Computed values

1. Zn5HgS6 [P3m1, trigonal]: SevenNet-0 (machine-learned potential) elastic constant C44 22.64 GPa
2. SrCaCu2S4 [P4/mmm, tetragonal]: SevenNet-l3i5 (machine-learned potential) elastic constant C44 18.93 GPa
3. PtCoNi6 [P4/mmm]: PET-OMat-S (machine-learned potential) elastic constant C44 123.4 GPa, Poisson's ratio (Hill average) 0.306, longitudinal speed of sound in a polycrystal 5.430 km/s, transverse speed of sound in a polycrystal 2.873 km/s, elastic Debye temperature 424.1 K
4. VTa2C3 [P-3m1, trigonal]: MACE-MPA-0 (machine-learned potential) elastic constant C44 222.9 GPa, Poisson's ratio (Hill average) 0.248, longitudinal speed of sound in a polycrystal 7.085 km/s, transverse speed of sound in a polycrystal 4.103 km/s, elastic Debye temperature 619.0 K
5. lithium metal [Im-3m, cubic]: PBEsol elastic constant C44 11.04 GPa, Poisson's ratio (Hill average) 0.357; vs measured: C44 = 9.6 GPa (single crystal), Poisson's ratio = 0.359 (bcc)
6. Sc2In2GaN5 [R3m, rhombohedral]: PET-OMat-S+D3(BJ) (machine-learned potential) elastic constant C44 88.10 GPa, Poisson's ratio (Hill average) 0.278, longitudinal speed of sound in a polycrystal 6.930 km/s, transverse speed of sound in a polycrystal 3.844 km/s, elastic Debye temperature 565.0 K
7. Cd2Au [I4/mcm, tetragonal]: MACE-MPA-0 (machine-learned potential) (remark: doubtful: the cell is unstable against strain in DFT) elastic constant C44 8.06 GPa
8. Mg2Cd4S3Se3 [P3m1, trigonal]: PET-MAD-S 1.6 (machine-learned potential) elastic constant C44 14.42 GPa, Poisson's ratio (Hill average) 0.361, longitudinal speed of sound in a polycrystal 4.159 km/s, transverse speed of sound in a polycrystal 1.937 km/s, elastic Debye temperature 218.7 K
9. Sn3TeSe5 [P31m]: PET-MAD-S 1.6 (machine-learned potential) elastic constant C44 3.83 GPa, Poisson's ratio (Hill average) 0.275
10. 6H-zinc sulphide [P6_3mc, hexagonal], started as P63mc (form 1): Stillinger-Weber (force field) elastic constant C44 20.59 GPa
11. W3Ag [R-3m, rhombohedral]: EAM (force field) elastic constant C44 99.81 GPa, Poisson's ratio (Hill average) 0.312, longitudinal speed of sound in a polycrystal 4.981 km/s, transverse speed of sound in a polycrystal 2.605 km/s, elastic Debye temperature 340.0 K
12. MnFePt6 [P4/mmm, tetragonal]: SevenNet-l3i5 (machine-learned potential) elastic constant C44 109.2 GPa